Q: What does GGA-PBE give for a sheet of SnS2?
A: The lattice constant a is 3.699 Å, the mean distance to the nearest neighbour is 2.598 Å and the height between the outermost atoms is 2.958 Å.

Task: estimate the r²SCAN result for Ca2TiZrO6 (space group P4/mmm, No. 123).
Answer: volume 12.7 Å³/atom

Task: estimate the r2SCAN+rVV10 result for Ga4S3Te3 (space group C2/m) (on the lattice of Sb4S3Te3).
Answer: mean distance to the nearest neighbour 2.561 Å and mean distance from the Ga site to its first shell of neighbours 2.681 Å

Q: What does GGA-PBE give for La2Co3 (space group Cmce, No. 64) (+1% uniaxial strain along [100])?
A: The longest distance from Co to its first shell of neighbours is 2.452 Å and the mean transverse strain is -0.473 %.

Task: estimate the HSE06@PBE result for SnGe2SiO8 (space group Pmmm, No. 47) (-2% uniaxial strain along [010]).
Answer: calculated band gap 3.11 eV

Experiment gives Sn5S7Se3 (alloy, P-3m1) a band gap of 1.8 eV (indirect absorption edge at 5-300 K).
Task: estimate the PBEsol0 result for Sn5S7Se3 (space group P3m1) (P3m1 order with 30% unlike pairs).
Answer: calculated band gap 2.08 eV

Task: estimate the PBE+U result for sodium lanthanum titanate (space group P4/mmm, No. 123) (remark: doubtful).
Answer: mean electron mass 0.72 m_e

Q: What does PET-OMAD-S (machine-learned potential) give for Co2NiSi6 (space group I4/mmm, No. 139) (+2% uniaxial strain along [110])?
A: The volume is 12.7 Å³/atom.

As measured, CuGaSe2 (I-42d) at ambient pressure has a volume of 21.76 Å³/atom (293 K, diffraction).
Task: estimate the GGA-PBEsol result for chalcopyrite copper gallium diselenide (at 6 GPa).
Answer: volume 20.2 Å³/atom

Q: What does GGA-PBE give for SnGeSi4O12 (space group C2) (-2.4% biaxial strain in the (001) plane) (remark: doubtful: it includes the strain energy of another functional's geometry)?
A: The energy relative to the unstrained cell is 8.855 meV/atom.

Q: What does r²SCAN give for Mg2STe (space group Cm)?
A: The volume is 27.6 Å³/atom.

Task: estimate the LDA result for half-Heusler yttrium platinum bismuthide (remark: without LO-TO splitting).
Answer: top optical phonon 169 cm-1

Q: What does r²SCAN give for Na4HgP2 (space group R-3m, No. 166)?
A: The static permittivity is 8.7.

As measured, unstrained TaC (Fm-3m) has a shear modulus of 221 GPa and a Young's modulus of 560 GPa.
Task: estimate the PET-OMat-S (machine-learned potential) result for tantalum carbide (space group P-62m, No. 189) (on the lattice of TaN).
Answer: shear modulus (Hill average) 143.0 GPa, Young's modulus (Hill average) 374.4 GPa, elastic constant C11 463.2 GPa, elastic constant C12 257.5 GPa, elastic constant C13 206.2 GPa and elastic constant C33 710.1 GPa

Task: estimate the r²SCAN result for Ge3SnS2Te2 (space group P4/mmm) (at 1 GPa).
Answer: change in volume -1.646 %

Q: What does GGA-PBEsol give for Hf3Zr3Al2N2 (space group Amm2, No. 38)?
A: The volume is 16.7 Å³/atom.

Task: estimate the PBE+D3(BJ) result for HfPtS4 (space group P2/m, No. 10) (+3% uniaxial strain along [100], other dimensions held).
Answer: mean distance to the nearest neighbour 2.444 Å, shortest distance from Pt to its first shell of neighbours 2.418 Å and longest distance from Pt to its first shell of neighbours 2.439 Å

Task: estimate the GGA-PBEsol result for ordered Cd0.375Zn0.625 (space group Pmm2, No. 25) (at 12 GPa).
Answer: volume 14.8 Å³/atom

Q: What does r2SCAN+D3(BJ) give for ErNb (space group P-6m2, No. 187) (remark: doubtful: it includes the strain energy of another functional's geometry)?
A: The energy of formation is 0.63 eV/atom.

Task: estimate the optB88-vdW result for Ge3C2 (space group Cm, No. 8) (+1.5% biaxial strain in the (001) plane).
Answer: calculated band gap 0.00 eV

When MgO (Fm-3m) is measured, the density is 3.581 g/cm³.
Q: What does GGA-PBEsol give for magnesium oxide (space group P42/mnm, No. 136)?
A: The lattice constant a is 5.506 Å, the lattice constant c is 3.275 Å, the density is 2.697 g/cm³, the mean distance to the nearest neighbour is 1.954 Å and the shortest distance from Mg to another atom is 1.954 Å.

Q: What does PBE+D3(BJ) give for ordered WS1.5Te0.5 (space group Imm2, No. 44) (+1.6% biaxial strain in the (010) plane)?
A: The calculated smallest direct gap is 0.554 eV.

Q: What does CHGNet 0.3.0 (machine-learned potential) give for yttrium hexaboride (space group Pm-3m, No. 221)?
A: The volume is 9.9 Å³/atom.

Experiment gives unstrained LiNbO3 (R-3c) a = 5.138, c = 13.499 Å (diffraction). Experiment gives unstrained LiNbO3 (R3c) a density of 4.64 g/cm³ (298 K).
Q: What does LDA give for paraelectric lithium niobate (+1.5% biaxial strain in the (0001) plane)?
A: The lattice constant a is 5.207 Å, the lattice constant c is 13.40 Å, the density is 4.680 g/cm³, the mean distance to the nearest neighbour is 1.975 Å, the shortest distance from O to its first shell of neighbours is 1.974 Å and the longest distance from O to its first shell of neighbours is 1.979 Å.

Q: What does GGA-PBEsol give for CoNi3Cu2Sn2 (space group Pm) (+0.8% biaxial strain in the (010) plane) (remark: doubtful)?
A: The largest spin moment on one atom is 0.416 μB.

Task: estimate the GGA-PBEsol result for α-Sn2P2O7 (space group P21/c) (-1.5% biaxial strain in the (001) plane, other dimensions held).
Answer: energy relative to the unstrained cell 2.570 meV/atom and mean in-plane stress, positive in tension -1.424 GPa

Task: estimate the MACE-MPA-0+D3(BJ) (machine-learned potential) result for ordered Mg0.875Zn0.125O (space group P2/m, No. 10) (-1.5% biaxial strain in the (010) plane).
Answer: energy relative to the unstrained cell 4.936 meV/atom and mean in-plane stress, positive in tension -5.734 GPa

Q: What does LDA give for InCoAu2Sn2 (space group Immm, No. 71)?
A: The density of states within about 0.2 eV of the Fermi level is 0.682 states/eV per atom, the spin polarisation near the Fermi level is -29.98 % and the largest spin moment on one atom is 0.619 μB.

Task: estimate the GGA-PBEsol result for rock-salt lithium fluoride.
Answer: mean electron mass 0.90 m_e

Task: estimate the r²SCAN result for MgAgAs-type ScAuSn.
Answer: calculated band gap 0.23 eV

Task: estimate the HSE06@PBE result for CaCd2ZnO4 (space group P3m1, No. 156).
Answer: calculated band gap 1.79 eV

Task: estimate the GGA-PBE result for ThCr2Si2-type KNi2Se2 (space group I4/mmm, No. 139) (at 4.5 GPa).
Answer: density of states within about 0.2 eV of the Fermi level 1.055 states/eV per atom